DFT results

α-PbF2 (space group Pnma), (010) surface, 7.7 Å film by LAK → ionisation energy 6.86 eV
Si2CGe (space group R3m), (11-20) surface, 3.6 Å film by revPBE+D3(BJ) → ionisation energy 5.11 eV
InBi₂SbTe₆ (space group Cm, monoclinic), 2D slab, 1L by PBE+D3(BJ) (remark: doubtful) → ionisation energy 5.05 eV
ordered CdSe₀.₂Te₀.₈ (space group R3m, rhombohedral), (11-20) slab, film 4.5 angstroms in thickness by PBEsol → ionisation energy 5.44 eV
GaAlAsBi (space group R3m, rhombohedral), (11-20) slab, film 10.8 angstroms in thickness by LDA → ionisation energy 4.73 eV
InSc₂Y₂N₅ (space group I4mm, tetragonal), (110) slab, film 4.7 angstroms in thickness by PBE → ionisation energy 2.91 eV
ordered Bi₂S₀.₅Se₂.₅, 2D slab by PBE0@PBE (remark: doubtful) → ionisation energy 6.60 eV
ordered In₀.₅Ga₀.₅S (space group R3m, rhombohedral), 2D slab, 1L by r²SCAN+rVV10 (remark: doubtful) → ionisation energy 6.52 eV
YbBaPBr (space group R3m, rhombohedral), (11-20) slab, film 4.4 angstroms in thickness by PBE (remark: 4f levels left out) → ionisation energy 3.39 eV
BaSeS3 (space group P21/m), (001) surface, 6.8 Å film by PBE0@PBE → ionisation energy 5.96 eV
GeC (space group P-6m2), sheet, 3 layers by rSCAN → ionisation energy 5.16 eV
zinc-blende GaP (space group F-43m, cubic), (110) slab, film 7.8 angstroms in thickness by PBEsol → ionisation energy 5.25 eV; vs experiment: ionisation energy 6.01 eV ((110) face)
TaAlO₄ (space group C2/m, monoclinic), (100) slab, film 5.8 angstroms in thickness by PBE → ionisation energy 7.67 eV
MgO (space group F-43m, cubic), (110) slab, film 21.2 angstroms in thickness by revPBE → ionisation energy 5.34 eV; vs experiment: MgO (Fm-3m): ionisation energy 6.7 eV (MIES)
InAlN2 (space group Pna21), (010) surface, 16.6 Å film by PBEsol → ionisation energy 5.65 eV
AlGa₂As₃ (space group Imm2, orthorhombic), (010) slab, film 6.0 angstroms in thickness by HSE06@PBE → ionisation energy 5.59 eV